According to HSE12s, neutral S on the W site (SW) (site 2 of 2) in Nb$_2$W$_2$S$_7$Te (P3m1) (supercell of 36 atoms) (remark: doubtful: the cells may differ in a second way, such as a distortion that only some of them made, so their differences needn't come from the stated change) has an electronic density of states near the Fermi level (within about 0.4 eV) of 0.306 states/eV per atom.
At the HSEsol level, a substitutional Cl impurity at the S site (ClS) in AuCu$_2$GaS$_4$ (I$\bar{4}$2m) (1 in every 16 substituted) shows an electronic density of states near the Fermi level (within about 0.4 eV) of 0.432 states/eV per atom.
At the DFT (PBEsol) level, a neutral C monovacancy (VC) in Ti$_4$AuGaC$_2$ (P$\bar{6}$m2) (supercell of 32 atoms) (remark: doubtful: the average over energy may be far from the value at the Fermi level itself, and can even change the other way) shows an electronic density of states near the Fermi level (within about 0.4 eV) of 0.644 states/eV per atom.
At the hybrid DFT (HSE06) level, In$_5$Sn$_2$ (C2/m) shows an electronic density of states near the Fermi level (within about 0.4 eV) of 0.440 states/eV per atom.
According to DFT (r2SCAN), Y$_2$Zn$_5$Si (P2$_1$/m) has an electronic density of states near the Fermi level (within about 0.4 eV) of 0.327 states/eV per atom.
According to r2SCAN+SOC, Nb$_2$CuCS$_2$ (P3m1) has an electronic density of states near the Fermi level (within about 0.4 eV) of 0.266 states/eV per atom.
At the WC level, BaFeO3 (Pm-3m) shows an electronic density of states near the Fermi level (within about 0.4 eV) of 0.243 states/eV per atom, a spin polarization around the Fermi energy of -21.25 % and a max. atomic spin moment m$_s$ of 2.699 Bohr magnetons.
According to BEEF-vdW, a substitutional W impurity at the Hf site (WHf) (3-fold site) in Sc$_2$Hf$_3$N$_4$ (P$\bar{3}$m1) (1 in every 12 substituted) has an electronic density of states near the Fermi level (within about 0.4 eV) of 0.284 states/eV per atom.
According to DFT (PBEsol), Hf substituting for Ta (14-fold site) in Ta3W2Mo4 (P-3m1) (1 in 12) has an electronic density of states near the Fermi level (within about 0.4 eV) of 0.514 states/eV per atom.
According to DFT (PBEsol), neutral O in an interstitial position (O$_\text{i}$) in La$_8$SiBi$_5$ (I$\bar{4}$) (supercell of 28 atoms) has an electronic density of states near the Fermi level (within about 0.4 eV) of 0.786 states/eV per atom.
According to hybrid DFT (HSE06), a substitutional F impurity at the N site (FN) (next to 2 Hf, 3 Nb and 1 Zr) in HfZrNb$_2$N$_4$ (C2/m) (12.5% F doping) (remark: doubtful: this method may have relaxed the cell to another structure than the given one) has an electronic density of states near the Fermi level (within about 0.4 eV) of 0.160 states/eV per atom.
At the DFT (PBEsol) level, a substitutional Y impurity at the Mg site (YMg) in AlB2-type MgB$_2$ (P6/mmm) (1 in every 8 substituted) shows an electronic density of states near the Fermi level (within about 0.4 eV) of 0.209 states/eV per atom.
At the DFT (r2SCAN) level, MgPd$_5$AlGa (Fmm2) shows an electronic density of states near the Fermi level (within about 0.4 eV) of 0.335 states/eV per atom and an enthalpy of mixing ΔH$_{mix}$ from the I4/mmm end members MgPd$_5$Al$_2$ and MgPd$_5$Ga$_2$ of 0.327 meV/atom.
According to DFT (r2SCAN), Ta$_2$Si (Pnma) has an electronic density of states near the Fermi level (within about 0.4 eV) of 0.331 states/eV per atom.
According to DFT (PBEsol), a neutral Sc-on-Sr antisite in Sr2ScRuO6 (R-3) (30-atom cell) (remark: not the ground state) has an electronic density of states near the Fermi level (within about 0.4 eV) of 0.254 states/eV per atom, a spin polarization around the Fermi energy of -44.48 %, a net μ$_{spin}$ per cell of 7.998 Bohr magnetons and a max. atomic spin moment m$_s$ of 1.487 Bohr magnetons.
At the r2SCAN+rVV10 level, Sb substituting for Sn (next to 6 Te) in ZrSnS2Te2 (P3m1) (1 in 8) shows an electronic density of states near the Fermi level (within about 0.4 eV) of 0.334 states/eV per atom.
According to DFT (r2SCAN), a neutral Si vacancy in CaPdAlSi2 (I-4m2) (45-atom cell) has an electronic density of states near the Fermi level (within about 0.4 eV) of 0.238 states/eV per atom.
According to BEEF-vdW, a substitutional Al impurity at the Pt site (AlPt) in Sc$_4$RhPt$_2$Pd (R$\bar{3}$m) (1 in every 8 substituted) has an electronic density of states near the Fermi level (within about 0.4 eV) of 0.649 states/eV per atom.
At the TM level, Sr$_8$MgIn$_2$ (Immm) shows an electronic density of states near the Fermi level (within about 0.4 eV) of 0.920 states/eV per atom.
At the TM level, a substitutional Ta impurity at the Ti site (TaTi) in Ti$_2$W (P$\bar{3}$m1) (1 in every 36 substituted) shows an electronic density of states near the Fermi level (within about 0.4 eV) of 1.387 states/eV per atom.
According to BEEF-vdW, SrZrCu$_{10}$ (Pmmm) has an electronic density of states near the Fermi level (within about 0.4 eV) of 0.545 states/eV per atom.
According to v2-sregTM, FeAl (Pm-3m) has an electronic density of states near the Fermi level (within about 0.4 eV) of 1.098 states/eV per atom, a spin polarization around the Fermi energy of -68.67 % and a max. atomic spin moment m$_s$ of 0.689 Bohr magnetons. Experiment gives it an ordered moment of 0 μB (for Fe).
At the DFT (PBEsol) level, ZrTa3W8 (P3m1) shows an electronic density of states near the Fermi level (within about 0.4 eV) of 0.729 states/eV per atom and an enthalpy of mixing ΔH$_{mix}$ from the P63/mmc end members TaW$_2$ and ZrW$_2$ of -0.914 meV/atom.
According to hybrid DFT (HSE06), neutral Pd on the Nb site (PdNb) (site 1 of 2) in Ti$_4$Nb$_3$Pd (Pmmm) (supercell of 32 atoms) has an electronic density of states near the Fermi level (within about 0.4 eV) of 1.065 states/eV per atom.
According to SCAN+rVV10, a substitutional S impurity at the P site (SP) (next to 6 Hf and 3 Os) in HfOsP (P31m) (1 in every 9 substituted) has an electronic density of states near the Fermi level (within about 0.4 eV) of 0.402 states/eV per atom.
At the DFT (PBEsol) level, a substitutional Ru impurity at the Mn site (RuMn) in rock-salt MnN (Fm$\bar{3}$m) (1 in every 16 substituted) (remark: not the ground state) shows an electronic density of states near the Fermi level (within about 0.4 eV) of 0.645 states/eV per atom, a spin polarization around the Fermi energy of -17.34 %, a net μ$_{spin}$ per cell of 41.15 Bohr magnetons and a max. atomic spin moment m$_s$ of 2.490 Bohr magnetons.
At the HSE12s level, a substitutional Ga impurity at the Zn site (GaZn) in NbIrZn (P$\bar{6}$2m) (1 in every 9 substituted) (remark: doubtful: the cell isn't fully relaxed) shows an electronic density of states near the Fermi level (within about 0.4 eV) of 0.538 states/eV per atom.
At the HISS level, Sc substituting for Mo in MoN (P3m1) (1 in 18) shows an electronic density of states near the Fermi level (within about 0.4 eV) of 0.411 states/eV per atom.
At the DFT (r2SCAN) level, a substitutional O impurity at the N site (ON) in Hf$_4$InGaN$_2$ (P$\bar{6}$m2) (1 in every 8 substituted) shows an electronic density of states near the Fermi level (within about 0.4 eV) of 0.331 states/eV per atom.
According to DFT (PBEsol), LaInO (P4/nmm) has an electronic density of states near the Fermi level (within about 0.4 eV) of 0.426 states/eV per atom.
At the DFT (r2SCAN) level, neutral Mo on the Mn site (MoMn) in MoMnIr$_2$ (P4/mmm) (supercell of 32 atoms) (remark: doubtful) shows an electronic density of states near the Fermi level (within about 0.4 eV) of 0.639 states/eV per atom, a spin polarization around the Fermi energy of -9.30 %, a net μ$_{spin}$ per cell of 10.79 Bohr magnetons and a max. atomic spin moment m$_s$ of 2.807 Bohr magnetons.
According to hybrid DFT (HSE06), Co substituting for Pd (6-fold site) in Pd2Ge3 (Pnma) (12.5% Co) has an electronic density of states near the Fermi level (within about 0.4 eV) of 0.233 states/eV per atom.